{"formula": "pyroxene-type BiGaO₃", "xc": "r²SCAN+rVV10", "lattice thermal conductivity along a at 300 K by the Boltzmann equation in r2SCAN [W/(m K)]": 3.77, "lattice thermal conductivity along b at 300 K by the Boltzmann equation in r2SCAN [W/(m K)]": 3.23, "lattice thermal conductivity along c at 300 K by the Boltzmann equation in r2SCAN [W/(m K)]": 1.87, "free path beyond which half of the heat is carried at 300 K by the Boltzmann equation in r2SCAN [nm]": 12.6, "mean lattice thermal conductivity with one isotope of each element at 300 K by the Boltzmann equation in r2SCAN [W/(m K)]": 2.97, "share of the heat-carrying phonons' scattering that is by four-phonon collisions at 300 K by the Boltzmann equation in r2SCAN [%]": 12.3}
{"formula": "Y₂SnSe", "sg": "I4₁/amd, #141", "xc": "DFT (r2SCAN)", "remark": "without scattering by electrons; metallic, and in good metals electrons carry most of the heat; the lattice part leaves out scattering by electrons, so may be too high", "lattice thermal conductivity along a at 300 K by the Boltzmann equation in r2SCAN [W/(m K)]": 13.39, "lattice thermal conductivity along b at 300 K by the Boltzmann equation in r2SCAN [W/(m K)]": 13.39, "lattice thermal conductivity along c at 300 K by the Boltzmann equation in r2SCAN [W/(m K)]": 8.28, "mean lattice thermal conductivity with one isotope of each element at 300 K by the Boltzmann equation in r2SCAN [W/(m K)]": 12.12, "lattice thermal conductivity in its best direction at 300 K by the Boltzmann equation in r2SCAN [W/(m K)]": 13.39}
{"formula": "geikielite (magnesium titanate)", "sg": "R3̄, #148", "xc": "DFT (r2SCAN)", "lattice thermal conductivity along a at 300 K by the Boltzmann equation in r2SCAN [W/(m K)]": 12.28, "lattice thermal conductivity along b at 300 K by the Boltzmann equation in r2SCAN [W/(m K)]": 12.28, "lattice thermal conductivity along c at 300 K by the Boltzmann equation in r2SCAN [W/(m K)]": 11.33, "free path beyond which half of the heat is carried at 300 K by the Boltzmann equation in r2SCAN [nm]": 47.6, "mean lattice thermal conductivity with one isotope of each element at 300 K by the Boltzmann equation in r2SCAN [W/(m K)]": 12.10, "share of the heat-carrying phonons' scattering that is by four-phonon collisions at 300 K by the Boltzmann equation in r2SCAN [%]": 4.0, "measured": "thermal conductivity 7.53 W/(m K) (commercial dielectric ceramic grade), thermal conductivity 6.7 W/(m K) (ceramic, 298 K, 1.7% porosity)"}
{"formula": "KAlSi₃O₈", "sg": "P1̄, #2", "xc": "DFT (r2SCAN)", "lattice thermal conductivity along a at 300 K by the Boltzmann equation in r2SCAN [W/(m K)]": 2.37, "lattice thermal conductivity along b at 300 K by the Boltzmann equation in r2SCAN [W/(m K)]": 2.48, "lattice thermal conductivity along c at 300 K by the Boltzmann equation in r2SCAN [W/(m K)]": 2.14, "free path beyond which half of the heat is carried at 300 K by the Boltzmann equation in r2SCAN [nm]": 3.2, "mean lattice thermal conductivity with one isotope of each element at 300 K by the Boltzmann equation in r2SCAN [W/(m K)]": 2.20, "share of the heat-carrying phonons' scattering that is by four-phonon collisions at 300 K by the Boltzmann equation in r2SCAN [%]": 27.4, "measured": "thermal conductivity 2.49 W/(m K) (microcline, polycrystal, 298 K, average over crystal orientations), thermal conductivity 2.49 W/(m K) (microcline, polycrystal, 298 K)"}
{"formula": "Mg2ScSbO6", "sg": "R3", "xc": "DFT (r2SCAN)", "lattice thermal conductivity along a at 300 K by the Boltzmann equation in r2SCAN [W/(m K)]": 12.10, "lattice thermal conductivity along b at 300 K by the Boltzmann equation in r2SCAN [W/(m K)]": 12.10, "lattice thermal conductivity along c at 300 K by the Boltzmann equation in r2SCAN [W/(m K)]": 11.76, "free path beyond which half of the heat is carried at 300 K by the Boltzmann equation in r2SCAN [nm]": 55.4, "mean lattice thermal conductivity with one isotope of each element at 300 K by the Boltzmann equation in r2SCAN [W/(m K)]": 12.09, "share of the heat-carrying phonons' scattering that is by four-phonon collisions at 300 K by the Boltzmann equation in r2SCAN [%]": 2.8}
{"formula": "Cu2InTe3", "sg": "Cc", "xc": "r²SCAN+rVV10", "remark": "without scattering by electrons; metallic, and in good metals electrons carry most of the heat; the lattice part leaves out scattering by electrons, so may be too high", "lattice thermal conductivity along a at 300 K by the Boltzmann equation in r2SCAN [W/(m K)]": 8.59, "lattice thermal conductivity along b at 300 K by the Boltzmann equation in r2SCAN [W/(m K)]": 8.21, "lattice thermal conductivity along c at 300 K by the Boltzmann equation in r2SCAN [W/(m K)]": 8.44, "mean lattice thermal conductivity with one isotope of each element at 300 K by the Boltzmann equation in r2SCAN [W/(m K)]": 8.51, "lattice thermal conductivity in its best direction at 300 K by the Boltzmann equation in r2SCAN [W/(m K)]": 8.59}
{"formula": "Mg2ZnSe2S", "sg": "Cmc21", "xc": "DFT (r2SCAN)", "lattice thermal conductivity along a at 300 K by the Boltzmann equation in r2SCAN [W/(m K)]": 9.80, "lattice thermal conductivity along b at 300 K by the Boltzmann equation in r2SCAN [W/(m K)]": 10.76, "lattice thermal conductivity along c at 300 K by the Boltzmann equation in r2SCAN [W/(m K)]": 11.11, "free path beyond which half of the heat is carried at 300 K by the Boltzmann equation in r2SCAN [nm]": 143.6, "mean lattice thermal conductivity with one isotope of each element at 300 K by the Boltzmann equation in r2SCAN [W/(m K)]": 10.97, "share of the heat-carrying phonons' scattering that is by four-phonon collisions at 300 K by the Boltzmann equation in r2SCAN [%]": 11.2}
{"formula": "NaScCl₄", "sg": "Pbcn, #60", "xc": "DFT (r2SCAN)", "lattice thermal conductivity along a at 300 K by the Boltzmann equation in r2SCAN [W/(m K)]": 0.63, "lattice thermal conductivity along b at 300 K by the Boltzmann equation in r2SCAN [W/(m K)]": 0.68, "lattice thermal conductivity along c at 300 K by the Boltzmann equation in r2SCAN [W/(m K)]": 1.11, "free path beyond which half of the heat is carried at 300 K by the Boltzmann equation in r2SCAN [nm]": 7.4, "mean lattice thermal conductivity with one isotope of each element at 300 K by the Boltzmann equation in r2SCAN [W/(m K)]": 0.81, "share of the heat-carrying phonons' scattering that is by four-phonon collisions at 300 K by the Boltzmann equation in r2SCAN [%]": 15.9}
{"formula": "orthorhombic yttrium chromite", "xc": "DFT (r2SCAN)", "remark": "without scattering by spins", "lattice thermal conductivity along a at 300 K by the Boltzmann equation in r2SCAN [W/(m K)]": 9.60, "lattice thermal conductivity along b at 300 K by the Boltzmann equation in r2SCAN [W/(m K)]": 9.56, "lattice thermal conductivity along c at 300 K by the Boltzmann equation in r2SCAN [W/(m K)]": 9.72, "mean lattice thermal conductivity with one isotope of each element at 300 K by the Boltzmann equation in r2SCAN [W/(m K)]": 9.65, "lattice thermal conductivity in its best direction at 300 K by the Boltzmann equation in r2SCAN [W/(m K)]": 9.72}
{"formula": "chalcopyrite copper aluminum ditelluride", "xc": "DFT (r2SCAN)", "lattice thermal conductivity along a at 300 K by the Boltzmann equation in r2SCAN [W/(m K)]": 9.91, "lattice thermal conductivity along b at 300 K by the Boltzmann equation in r2SCAN [W/(m K)]": 9.91, "lattice thermal conductivity along c at 300 K by the Boltzmann equation in r2SCAN [W/(m K)]": 9.68, "free path beyond which half of the heat is carried at 300 K by the Boltzmann equation in r2SCAN [nm]": 149.0, "mean lattice thermal conductivity with one isotope of each element at 300 K by the Boltzmann equation in r2SCAN [W/(m K)]": 10.07, "share of the heat-carrying phonons' scattering that is by four-phonon collisions at 300 K by the Boltzmann equation in r2SCAN [%]": 16.3, "measured": "thermal conductivity 0.0325 W/(cm K), or 3.25 W/(m K) (chalcopyrite), thermal conductivity 0.032 W/(cm K) (chalcopyrite)"}
{"formula": "InAlSb2", "sg": "I-42d", "xc": "r²SCAN+rVV10", "lattice thermal conductivity along a at 300 K by the Boltzmann equation in r2SCAN [W/(m K)]": 15.34, "lattice thermal conductivity along b at 300 K by the Boltzmann equation in r2SCAN [W/(m K)]": 15.34, "lattice thermal conductivity along c at 300 K by the Boltzmann equation in r2SCAN [W/(m K)]": 13.63, "free path beyond which half of the heat is carried at 300 K by the Boltzmann equation in r2SCAN [nm]": 652.7, "mean lattice thermal conductivity with one isotope of each element at 300 K by the Boltzmann equation in r2SCAN [W/(m K)]": 14.86, "share of the heat-carrying phonons' scattering that is by four-phonon collisions at 300 K by the Boltzmann equation in r2SCAN [%]": 15.2}
{"formula": "GaAlTe₃", "sg": "Cc, #9", "xc": "DFT (r2SCAN)", "lattice thermal conductivity along a at 300 K by the Boltzmann equation in r2SCAN [W/(m K)]": 4.28, "lattice thermal conductivity along b at 300 K by the Boltzmann equation in r2SCAN [W/(m K)]": 3.28, "lattice thermal conductivity along c at 300 K by the Boltzmann equation in r2SCAN [W/(m K)]": 4.95, "free path beyond which half of the heat is carried at 300 K by the Boltzmann equation in r2SCAN [nm]": 98.0, "mean lattice thermal conductivity with one isotope of each element at 300 K by the Boltzmann equation in r2SCAN [W/(m K)]": 4.21, "share of the heat-carrying phonons' scattering that is by four-phonon collisions at 300 K by the Boltzmann equation in r2SCAN [%]": 9.9}
{"formula": "tellurantimony (antimony telluride)", "xc": "r²SCAN+D4", "lattice thermal conductivity along a at 300 K by the Boltzmann equation in r2SCAN [W/(m K)]": 1.94, "lattice thermal conductivity along b at 300 K by the Boltzmann equation in r2SCAN [W/(m K)]": 1.94, "lattice thermal conductivity along c at 300 K by the Boltzmann equation in r2SCAN [W/(m K)]": 0.61, "share of the heat-carrying phonons' scattering that is by four-phonon collisions at 300 K by the Boltzmann equation in r2SCAN [%]": 9.0, "free path beyond which half of the heat is carried at 300 K by the Boltzmann equation in r2SCAN [nm]": 15.9, "mean lattice thermal conductivity with one isotope of each element at 300 K by the Boltzmann equation in r2SCAN [W/(m K)]": 1.50, "measured": "thermal conductivity 4 W/(m K) (in the basal plane, bulk, approximate), thermal conductivity 1 W/(m K) (along c, bulk, approximate)"}
{"formula": "CaSnO3", "sg": "Pnma", "xc": "DFT (r2SCAN)", "lattice thermal conductivity along a at 300 K by the Boltzmann equation in r2SCAN [W/(m K)]": 6.58, "lattice thermal conductivity along b at 300 K by the Boltzmann equation in r2SCAN [W/(m K)]": 7.06, "lattice thermal conductivity along c at 300 K by the Boltzmann equation in r2SCAN [W/(m K)]": 6.94, "free path beyond which half of the heat is carried at 300 K by the Boltzmann equation in r2SCAN [nm]": 33.8, "mean lattice thermal conductivity with one isotope of each element at 300 K by the Boltzmann equation in r2SCAN [W/(m K)]": 6.93, "share of the heat-carrying phonons' scattering that is by four-phonon collisions at 300 K by the Boltzmann equation in r2SCAN [%]": 13.0, "measured": "thermal conductivity 0.0327 W/(cm K) (ceramic, 318.7 K, sample density 5.08 g/cm3, water absorption 0.57%, longitudinal heat flow), thermal conductivity 0.0302 W/(cm K) (317.9 K, specimen density 5.08 g/cm3, 0.57% water absorption, second run)"}
{"formula": "LiAlTe2", "sg": "I-42d", "xc": "DFT (r2SCAN)", "lattice thermal conductivity along a at 300 K by the Boltzmann equation in r2SCAN [W/(m K)]": 6.39, "lattice thermal conductivity along b at 300 K by the Boltzmann equation in r2SCAN [W/(m K)]": 6.39, "lattice thermal conductivity along c at 300 K by the Boltzmann equation in r2SCAN [W/(m K)]": 8.63, "free path beyond which half of the heat is carried at 300 K by the Boltzmann equation in r2SCAN [nm]": 112.6, "mean lattice thermal conductivity with one isotope of each element at 300 K by the Boltzmann equation in r2SCAN [W/(m K)]": 7.45, "share of the heat-carrying phonons' scattering that is by four-phonon collisions at 300 K by the Boltzmann equation in r2SCAN [%]": 14.3}
{"formula": "K₂MnSe₂", "sg": "Ibam, #72", "xc": "r²SCAN+rVV10", "remark": "without scattering by spins", "lattice thermal conductivity along a at 300 K by the Boltzmann equation in r2SCAN [W/(m K)]": 1.24, "lattice thermal conductivity along b at 300 K by the Boltzmann equation in r2SCAN [W/(m K)]": 0.80, "lattice thermal conductivity along c at 300 K by the Boltzmann equation in r2SCAN [W/(m K)]": 2.00, "mean lattice thermal conductivity with one isotope of each element at 300 K by the Boltzmann equation in r2SCAN [W/(m K)]": 1.36, "lattice thermal conductivity in its best direction at 300 K by the Boltzmann equation in r2SCAN [W/(m K)]": 2.00}
{"formula": "CuBe₂GaS₄", "sg": "I4̄2m, #121", "xc": "DFT (r2SCAN)", "lattice thermal conductivity along a at 300 K by the Boltzmann equation in r2SCAN [W/(m K)]": 21.41, "lattice thermal conductivity along b at 300 K by the Boltzmann equation in r2SCAN [W/(m K)]": 21.41, "lattice thermal conductivity along c at 300 K by the Boltzmann equation in r2SCAN [W/(m K)]": 17.47, "free path beyond which half of the heat is carried at 300 K by the Boltzmann equation in r2SCAN [nm]": 178.7, "mean lattice thermal conductivity with one isotope of each element at 300 K by the Boltzmann equation in r2SCAN [W/(m K)]": 20.55, "share of the heat-carrying phonons' scattering that is by four-phonon collisions at 300 K by the Boltzmann equation in r2SCAN [%]": 10.3}
{"formula": "SrMg2(AsO4)2", "sg": "R-3", "xc": "DFT (r2SCAN)", "lattice thermal conductivity along a at 300 K by the Boltzmann equation in r2SCAN [W/(m K)]": 2.02, "lattice thermal conductivity along b at 300 K by the Boltzmann equation in r2SCAN [W/(m K)]": 2.02, "lattice thermal conductivity along c at 300 K by the Boltzmann equation in r2SCAN [W/(m K)]": 1.05, "free path beyond which half of the heat is carried at 300 K by the Boltzmann equation in r2SCAN [nm]": 1.5, "mean lattice thermal conductivity with one isotope of each element at 300 K by the Boltzmann equation in r2SCAN [W/(m K)]": 1.71, "share of the heat-carrying phonons' scattering that is by four-phonon collisions at 300 K by the Boltzmann equation in r2SCAN [%]": 22.5}
{"formula": "Ag₂CdGeS₄", "sg": "Pna2₁, #33", "xc": "DFT (r2SCAN)", "lattice thermal conductivity along a at 300 K by the Boltzmann equation in r2SCAN [W/(m K)]": 0.45, "lattice thermal conductivity along b at 300 K by the Boltzmann equation in r2SCAN [W/(m K)]": 0.49, "lattice thermal conductivity along c at 300 K by the Boltzmann equation in r2SCAN [W/(m K)]": 0.53, "free path beyond which half of the heat is carried at 300 K by the Boltzmann equation in r2SCAN [nm]": 26.9, "mean lattice thermal conductivity with one isotope of each element at 300 K by the Boltzmann equation in r2SCAN [W/(m K)]": 0.49, "share of the heat-carrying phonons' scattering that is by four-phonon collisions at 300 K by the Boltzmann equation in r2SCAN [%]": 26.2}
{"formula": "BaCa2O3", "sg": "P-3m1", "xc": "DFT (r2SCAN)", "lattice thermal conductivity along a at 300 K by the Boltzmann equation in r2SCAN [W/(m K)]": 4.32, "lattice thermal conductivity along b at 300 K by the Boltzmann equation in r2SCAN [W/(m K)]": 4.32, "lattice thermal conductivity along c at 300 K by the Boltzmann equation in r2SCAN [W/(m K)]": 3.28, "free path beyond which half of the heat is carried at 300 K by the Boltzmann equation in r2SCAN [nm]": 9.5, "mean lattice thermal conductivity with one isotope of each element at 300 K by the Boltzmann equation in r2SCAN [W/(m K)]": 3.99, "share of the heat-carrying phonons' scattering that is by four-phonon collisions at 300 K by the Boltzmann equation in r2SCAN [%]": 9.8}
{"formula": "Sr₄Ti₅Si₄O₂₂", "sg": "C2/m, #12", "xc": "DFT (r2SCAN)", "lattice thermal conductivity along a at 300 K by the Boltzmann equation in r2SCAN [W/(m K)]": 3.11, "lattice thermal conductivity along b at 300 K by the Boltzmann equation in r2SCAN [W/(m K)]": 5.53, "lattice thermal conductivity along c at 300 K by the Boltzmann equation in r2SCAN [W/(m K)]": 3.30, "free path beyond which half of the heat is carried at 300 K by the Boltzmann equation in r2SCAN [nm]": 24.4, "mean lattice thermal conductivity with one isotope of each element at 300 K by the Boltzmann equation in r2SCAN [W/(m K)]": 4.04, "share of the heat-carrying phonons' scattering that is by four-phonon collisions at 300 K by the Boltzmann equation in r2SCAN [%]": 10.6}
{"formula": "LuPaO₄", "sg": "P4/mmm, #123", "xc": "DFT (r2SCAN)", "lattice thermal conductivity along a at 300 K by the Boltzmann equation in r2SCAN [W/(m K)]": 10.92, "lattice thermal conductivity along b at 300 K by the Boltzmann equation in r2SCAN [W/(m K)]": 10.92, "lattice thermal conductivity along c at 300 K by the Boltzmann equation in r2SCAN [W/(m K)]": 9.30, "free path beyond which half of the heat is carried at 300 K by the Boltzmann equation in r2SCAN [nm]": 8.6, "mean lattice thermal conductivity with one isotope of each element at 300 K by the Boltzmann equation in r2SCAN [W/(m K)]": 10.39, "share of the heat-carrying phonons' scattering that is by four-phonon collisions at 300 K by the Boltzmann equation in r2SCAN [%]": 4.0}
{"formula": "CaAgVO₄", "sg": "Pnma, #62", "xc": "DFT (r2SCAN)", "lattice thermal conductivity along a at 300 K by the Boltzmann equation in r2SCAN [W/(m K)]": 2.28, "lattice thermal conductivity along b at 300 K by the Boltzmann equation in r2SCAN [W/(m K)]": 1.53, "lattice thermal conductivity along c at 300 K by the Boltzmann equation in r2SCAN [W/(m K)]": 1.51, "free path beyond which half of the heat is carried at 300 K by the Boltzmann equation in r2SCAN [nm]": 3.7, "mean lattice thermal conductivity with one isotope of each element at 300 K by the Boltzmann equation in r2SCAN [W/(m K)]": 1.79, "share of the heat-carrying phonons' scattering that is by four-phonon collisions at 300 K by the Boltzmann equation in r2SCAN [%]": 22.5}
{"formula": "ikunolite (Bi₄S₃)", "xc": "r²SCAN+rVV10", "remark": "without scattering by electrons; metallic, and in good metals electrons carry most of the heat; the lattice part leaves out scattering by electrons, so may be too high", "lattice thermal conductivity along a at 300 K by the Boltzmann equation in r2SCAN [W/(m K)]": 2.11, "lattice thermal conductivity along b at 300 K by the Boltzmann equation in r2SCAN [W/(m K)]": 2.11, "lattice thermal conductivity along c at 300 K by the Boltzmann equation in r2SCAN [W/(m K)]": 0.53, "mean lattice thermal conductivity with one isotope of each element at 300 K by the Boltzmann equation in r2SCAN [W/(m K)]": 1.58, "lattice thermal conductivity in r2SCAN with dispersion forces at 300 K in the best direction [W/(m K)]": 2.1}
{"formula": "CuGeAsSe", "sg": "R3m, #160", "xc": "r²SCAN+rVV10", "remark": "without scattering by electrons; metallic, and in good metals electrons carry most of the heat; the lattice part leaves out scattering by electrons, so may be too high", "lattice thermal conductivity along a at 300 K by the Boltzmann equation in r2SCAN [W/(m K)]": 16.07, "lattice thermal conductivity along b at 300 K by the Boltzmann equation in r2SCAN [W/(m K)]": 16.07, "lattice thermal conductivity along c at 300 K by the Boltzmann equation in r2SCAN [W/(m K)]": 12.75, "mean lattice thermal conductivity with one isotope of each element at 300 K by the Boltzmann equation in r2SCAN [W/(m K)]": 15.35, "lattice thermal conductivity in its best direction at 300 K by the Boltzmann equation in r2SCAN [W/(m K)]": 16.07}
{"formula": "CaCdO₂", "sg": "R3̄m, #166", "xc": "DFT (r2SCAN)", "lattice thermal conductivity along a at 300 K by the Boltzmann equation in r2SCAN [W/(m K)]": 9.59, "lattice thermal conductivity along b at 300 K by the Boltzmann equation in r2SCAN [W/(m K)]": 9.59, "lattice thermal conductivity along c at 300 K by the Boltzmann equation in r2SCAN [W/(m K)]": 6.75, "free path beyond which half of the heat is carried at 300 K by the Boltzmann equation in r2SCAN [nm]": 16.2, "mean lattice thermal conductivity with one isotope of each element at 300 K by the Boltzmann equation in r2SCAN [W/(m K)]": 8.80, "share of the heat-carrying phonons' scattering that is by four-phonon collisions at 300 K by the Boltzmann equation in r2SCAN [%]": 10.0}
{"formula": "CdI2-type tin diselenide", "xc": "r²SCAN+rVV10", "lattice thermal conductivity along a at 300 K by the Boltzmann equation in r2SCAN [W/(m K)]": 9.68, "lattice thermal conductivity along b at 300 K by the Boltzmann equation in r2SCAN [W/(m K)]": 9.68, "lattice thermal conductivity along c at 300 K by the Boltzmann equation in r2SCAN [W/(m K)]": 1.50, "free path beyond which half of the heat is carried at 300 K by the Boltzmann equation in r2SCAN [nm]": 31.4, "mean lattice thermal conductivity with one isotope of each element at 300 K by the Boltzmann equation in r2SCAN [W/(m K)]": 7.09, "share of the heat-carrying phonons' scattering that is by four-phonon collisions at 300 K by the Boltzmann equation in r2SCAN [%]": 4.9, "measured": "thermal conductivity 6.9 W/(m K) (single crystal, in the basal plane, 300 K, laser flash), thermal conductivity 0.9 W/(m K) (single crystal, along c, 300 K, laser flash)"}
{"formula": "Ca6SnO8", "sg": "Fm-3m", "xc": "DFT (r2SCAN)", "lattice thermal conductivity along a at 300 K by the Boltzmann equation in r2SCAN [W/(m K)]": 8.66, "lattice thermal conductivity along b at 300 K by the Boltzmann equation in r2SCAN [W/(m K)]": 8.66, "lattice thermal conductivity along c at 300 K by the Boltzmann equation in r2SCAN [W/(m K)]": 8.66, "free path beyond which half of the heat is carried at 300 K by the Boltzmann equation in r2SCAN [nm]": 57.5, "mean lattice thermal conductivity with one isotope of each element at 300 K by the Boltzmann equation in r2SCAN [W/(m K)]": 8.77, "share of the heat-carrying phonons' scattering that is by four-phonon collisions at 300 K by the Boltzmann equation in r2SCAN [%]": 3.7}
{"formula": "Mg₂SnSiAs₄", "sg": "I4̄, #82", "xc": "DFT (r2SCAN)", "lattice thermal conductivity along a at 300 K by the Boltzmann equation in r2SCAN [W/(m K)]": 14.23, "lattice thermal conductivity along b at 300 K by the Boltzmann equation in r2SCAN [W/(m K)]": 14.23, "lattice thermal conductivity along c at 300 K by the Boltzmann equation in r2SCAN [W/(m K)]": 14.31, "free path beyond which half of the heat is carried at 300 K by the Boltzmann equation in r2SCAN [nm]": 223.1, "mean lattice thermal conductivity with one isotope of each element at 300 K by the Boltzmann equation in r2SCAN [W/(m K)]": 14.56, "share of the heat-carrying phonons' scattering that is by four-phonon collisions at 300 K by the Boltzmann equation in r2SCAN [%]": 8.7}
{"formula": "Ca₃Ga₃N₅", "sg": "P1̄, #2", "xc": "DFT (r2SCAN)", "lattice thermal conductivity along a at 300 K by the Boltzmann equation in r2SCAN [W/(m K)]": 4.27, "lattice thermal conductivity along b at 300 K by the Boltzmann equation in r2SCAN [W/(m K)]": 3.45, "lattice thermal conductivity along c at 300 K by the Boltzmann equation in r2SCAN [W/(m K)]": 3.93, "free path beyond which half of the heat is carried at 300 K by the Boltzmann equation in r2SCAN [nm]": 35.5, "mean lattice thermal conductivity with one isotope of each element at 300 K by the Boltzmann equation in r2SCAN [W/(m K)]": 3.75, "share of the heat-carrying phonons' scattering that is by four-phonon collisions at 300 K by the Boltzmann equation in r2SCAN [%]": 13.2}
{"formula": "2H-SnS2", "sg": "P-3m1", "xc": "r²SCAN+rVV10", "lattice thermal conductivity along a at 300 K by the Boltzmann equation in r2SCAN [W/(m K)]": 16.18, "lattice thermal conductivity along b at 300 K by the Boltzmann equation in r2SCAN [W/(m K)]": 16.18, "lattice thermal conductivity along c at 300 K by the Boltzmann equation in r2SCAN [W/(m K)]": 2.34, "free path beyond which half of the heat is carried at 300 K by the Boltzmann equation in r2SCAN [nm]": 65.0, "mean lattice thermal conductivity with one isotope of each element at 300 K by the Boltzmann equation in r2SCAN [W/(m K)]": 11.78, "share of the heat-carrying phonons' scattering that is by four-phonon collisions at 300 K by the Boltzmann equation in r2SCAN [%]": 3.8, "measured": "SnS2 (P-3m1): thermal conductivity 3.45 W/(m K) (nanostructure, 16 nm, in the basal plane, 295 K, microfabricated thermoelectric measurement platform)"}
{"formula": "SrCd2ZnSe4", "sg": "I-4", "xc": "r²SCAN+rVV10", "lattice thermal conductivity along a at 300 K by the Boltzmann equation in r2SCAN [W/(m K)]": 0.93, "lattice thermal conductivity along b at 300 K by the Boltzmann equation in r2SCAN [W/(m K)]": 0.93, "lattice thermal conductivity along c at 300 K by the Boltzmann equation in r2SCAN [W/(m K)]": 0.63, "free path beyond which half of the heat is carried at 300 K by the Boltzmann equation in r2SCAN [nm]": 4.5, "mean lattice thermal conductivity with one isotope of each element at 300 K by the Boltzmann equation in r2SCAN [W/(m K)]": 0.83, "share of the heat-carrying phonons' scattering that is by four-phonon collisions at 300 K by the Boltzmann equation in r2SCAN [%]": 18.8}